Computed values

Crystal, Symmetry, Case, Theory, Calculated band gap [eV], expt.
C2ZnN2S2, P21/c, -, HSE12s, 3.91, -
α-PbO2-type germanium dioxide, Pbcn, -1.5% biaxial strain in the (001) plane, HSEsol, 4.14, "unstrained GeO2 (rutile, P42/mnm): band gap 4.68 eV (10 K, optical absorption)"
NbMoN, P4/nmm, -2% biaxial strain in the (001) plane, hybrid DFT (HSE06), 0.00, -
Sc4In3N7, R-3m, -, DD-PBE0+SOC, 1.26, -
Ta3V3Se4, Amm2, -, HISS, 0.00, -
Cs2AgRhF6, Fm-3m, -, DFT (r2SCAN), 1.94, -
Hf2NbSb, P4/mmm, -, MS1, 0.00, -
CdInAsS, R3m, -, mBJ, 1.18, -
LuTi2TaO8, I-4m2, -, hybrid DFT (HSE06), 4.34, -
WNiP, P-62m, -, OFR2, 0.00, -
Zr4P2Se3S, Pm, -1.5% uniaxial strain along [100], HSE06+D3(BJ), 0.00, -
Cd2Hg3Se5, R3m, -, PBE0+SOC, 0.76, -